PdMgF6 (R-3) was studied in PET-OMAD-S (machine-learned potential), where its volume equals 12.3 Å³/atom. Measurements on it find a volume of 12.06 Å³/atom (diffraction). Within SevenNet-0 (machine-learned potential), tetragonal Ti3HfCN3 (P4mm) is found to have a volume of 10.4 Å³/atom. rocksalt BaS (Fm-3m) was studied in DFT-LDA, where its volume equals 31.0 Å³/atom. Experiment gives BaS (Fm-3m) a volume of 32.58 Å³/atom (diffraction). cristobalite-type BAsO4 (I-4) (at 5 GPa) was studied in DFT-LDA, where its volume equals 10.3 Å³/atom. In the lab, BAsO4 (I-4) at ambient pressure shows a volume of 11.26 Å³/atom (diffraction). dhcp La was studied in PET-OMAD-S (machine-learned potential) (remark: doubtful: it relaxed to a cell whose proportions differ from the given one's by over 8%), where its volume equals 33.8 Å³/atom. When it is measured, the volume is 37.42 Å³/atom (diffraction). rhombohedral KNbO3 was studied in GGA-PBE, where its volume equals 13.4 Å³/atom. Experimentally, KNbO3 (P4mm) has a volume of 12.98 Å³/atom (diffraction). tetragonal HfTiN2 (P4/mmm) ((1,1) superlattice) was studied in GGA-PBE, where its volume equals 10.8 Å³/atom. zinc-blende GaAs (F-43m) (+2.4% uniaxial strain along [110]) was studied in vdW-DF-cx, where its volume equals 23.2 Å³/atom. As measured, unstrained GaAs (F-43m) has a volume of 22.59 Å³/atom (diffraction). VTaNbC3 (I4mm) was studied in GGA-PBEsol, where its volume equals 10.4 Å³/atom. cubic HgF2 (under 1.5 GPa pressure) was studied in GGA-PBEsol, where its volume equals 14.0 Å³/atom. In experiments on HgF2 (Fm-3m) at ambient pressure, the volume is 14.17 Å³/atom (diffraction). Within optB88-vdW, cubic LuHgSn (F-43m) is found to have a volume of 26.8 Å³/atom. GaAl2P2As (P3m1) (+2% biaxial strain in the (0001) plane) was studied in DFT-LDA, where its volume equals 21.3 Å³/atom. Within r²SCAN, tetragonal B2NAs (P-4m2) (under 3 GPa pressure) is found to have a volume of 9.4 Å³/atom. Within r²SCAN, α-Sn (Fd-3m) ((110) in-plane biaxial strain of +0.75%) is found to have a volume of 35.8 Å³/atom. Experimentally, unstrained Sn (Fd-3m) has a volume of 34.19 Å³/atom (diffraction). trigonal MgBe2N2 (P-3m1) was studied in GGA-PBEsol, where its volume equals 7.7 Å³/atom. As measured, it has a volume of 7.70 Å³/atom (diffraction). zinc-blende AlAs (F-43m) (+1% uniaxial strain along [001]) was studied in PET-MAD-S 1.6 (machine-learned potential), where its volume equals 23.0 Å³/atom. When unstrained AlAs (F-43m) is measured, the volume is 22.67 Å³/atom (diffraction). Within PET-OMat-S (machine-learned potential), TiSi3C4 (P-4m2) (+2% biaxial strain in the (001) plane) is found to have a volume of 11.5 Å³/atom. Within GGA-PBEsol, GaAl3N4 (P-4m2) is found to have a volume of 10.7 Å³/atom. rhombohedral InBPSb (R3m) ((0001) in-plane biaxial strain of -1.5%) was studied in PBE+rVV10L, where its volume equals 21.5 Å³/atom. Within DFT-LDA, zincblende CdTe is found to have a volume of 33.1 Å³/atom. Measurements on CdTe (F-43m) find a volume of 34.01 Å³/atom (diffraction). Within PET-OMAD-S (machine-learned potential), hcp Mg (P63/mmc) ((0001) in-plane biaxial strain of -1.5%) is found to have a volume of 21.9 Å³/atom. In experiments on unstrained Mg (P63/mmc), the volume is 23.79 Å³/atom (diffraction). Within GGA-PBEsol, tetragonal TiTaC2 (P4/mmm) is found to have a volume of 10.5 Å³/atom. InAuPdSn (P3m1) was studied in GGA-PBEsol, where its volume equals 20.8 Å³/atom. vacancy-ordered double perovskite Rb2SnBr6 (Fm-3m) was studied in PET-OMat-S (machine-learned potential), where its volume equals 37.3 Å³/atom.